With DD-RSH-CAM, we obtain for HfS3 in P21/m (uniaxial strain ∥ [100]: +2%) a theoretical lowest direct band-gap energy E_dir of 2.244 eV. When HfS3 (monoclinic ZrSe3-type, P21/m) is measured, the smallest direct gap is 2.3 eV (nanostructure, UV-vis-NIR absorption).
With MACE-MPA-0+D3(BJ) (machine-learned potential), we obtain for rock-salt CaO (at 8 GPa) a cell volume per atom of 12.9 Å3/atom. When CaO (Fm-3m) at ambient pressure is measured, the volume is 13.97 Å³/atom (293 K, diffraction).
With DFT (PBEsol), we obtain for BaSnO2 in Pmmn (remark: without LO-TO splitting) a top zone-centre optical mode of 650 cm⁻¹.
With HSE06 hybrid DFT, we obtain for rock-salt SrO in Fm-3m (uniaxial [110] strain of +1%, laterally clamped) a theoretical lowest direct band-gap energy E_dir of 4.873 eV. Experimentally, SrO (Fm-3m) has a smallest direct gap of 5.79 eV (at X, at an unstated temperature, by optical measurements, on a single crystal).
With rSCAN, we obtain for Mg4MoTeO10 in Amm2 (remark: doubtful: it includes the strain energy of another functional's geometry) an E_form of -2.38 eV per atom.
Calculations on Mn2VAl3 in P4/mmm with HSE06 hybrid DFT (remark: doubtful) yield a C44 of 95.41 GPa, a Poisson's ratio from the Hill-averaged bulk and shear moduli of 0.178, a longitudinal wave velocity of the polycrystalline aggregate of 6.771 km s⁻¹, a transverse sound velocity vt of the polycrystalline aggregate of 4.237 km s⁻¹ and an elastic-constant Debye temperature TD of 566.0 K.
With PET-MAD-S 1.6 (machine-learned potential), we obtain for A15 Mo3Sn in Pm-3n (biaxially strained by -1.6% in the (110) plane) a cell volume per atom of 16.2 Å3/atom.
With HSE06 hybrid DFT, we obtain for AlBP2 in P-4m2 (biaxially strained by -0.5% in the (001) plane) a theoretical lowest direct band-gap energy E_dir of 1.582 eV.
Calculations on PtO2 in P-3m1 (on the lattice of NiO2) with DD-PBE0 yield a theoretical Eg of 3.02 eV. Experiment gives PtO2 (P-3m1) a band gap of 1.8 eV (nanostructure, quoted from Jin et al.).
With PET-OMat-S (machine-learned potential), we obtain for CdHg3ZnS5 in R3m a C44 of 16.32 GPa, a Poisson's ratio from the Hill-averaged bulk and shear moduli of 0.347, a longitudinal wave velocity of the polycrystalline aggregate of 3.540 km s⁻¹, a transverse sound velocity vt of the polycrystalline aggregate of 1.715 km s⁻¹ and an elastic-constant Debye temperature TD of 195.2 K.
Calculations on NiYSe in Amm2 with rVV10 yield an E_form of -0.98 eV per atom.
With r2SCAN+rVV10, we obtain for GeBi4STe6 in P-3m1 a cell volume per atom of 32.1 Å3/atom.
Calculations on LiNi in R-3m with DFT (PBEsol) (remark: doubtful: the average over energy may be far from the value at the Fermi level itself, and can even change the other way) yield a mean density of states in a window of roughly ±0.2 eV centred on EF of 0.911 states/eV per atom.
With DFT (PBEsol), we obtain for AgInSeS in Pm a theoretical Eg of 0.00 eV.
Calculations on Cu2Bi2O2SSe in P4mm (uniaxial strain ∥ [001]: +1.2%) with r2SCAN+D3(BJ) yield a cell length a of 3.859 Å, a c-axis lattice parameter of 8.843 Å, a volumetric mass density of 8.674 g/cc, a mean nearest-neighbor separation of 2.349 Å, a min. S–1NN distance of 2.348 Å and a distance from S to its farthest first-shell neighbor of 2.348 Å.
With r2SCAN meta-GGA, we obtain for Ga3AlN3P in R3m (+2% equibiaxial strain in (0001), other strain components zero) an energy difference ΔE with respect to the unstrained lattice of 12.47 meV/atom and a mean biaxial stress (tension positive) of 7.352 GPa.
With PET-OMat-S (machine-learned potential), we obtain for ZrTiGe in I4/mmm (remark: without LO-TO splitting) a top zone-centre optical mode of 300 cm⁻¹.
Calculations on CaSiTeO6 in P-6c2 with DFT (PBEsol) yield a theoretical lowest direct band-gap energy E_dir of 3.593 eV.
Calculations on Be3Cd2STe4 in Cm with DFT (PBEsol) yield an E_form of -0.39 eV per atom.
With HSE06 hybrid DFT, we obtain for Ni4AlGe3 in Im-3m an E_form of -0.25 eV per atom.
Calculations on SiC in P-6m2 (uniaxial strain ∥ [11-20]: -1%) with rev-vdW-DF2 yield a cell volume per atom of 13.7 Å3/atom. As measured, unstrained SiC (24-layer polytype, R3m) has a volume of 10.37 Å³/atom (diffraction).
With DFT (PBEsol), we obtain for InGa4AlP6 in P3m1 an incompressibility of 81 GPa.
With HSE06 hybrid DFT, we obtain for Ta2CrFe in Fm-3m (+3% equibiaxial strain in (001), other strain components zero) a mean density of states in a window of roughly ±0.2 eV centred on EF of 0.187 states/eV per atom, an average vF of 4.747 10⁵ m/s, an energy difference ΔE with respect to the unstrained lattice of 45.95 meV/atom and a mean biaxial stress (tension positive) of 16.21 GPa.
With PET-MAD-S 1.6 (machine-learned potential), we obtain for In7N2P4As in R3m (-2.25% uniaxial strain along [11-20], other dimensions held) (remark: without LO-TO splitting) a top zone-centre optical mode of 539 cm⁻¹.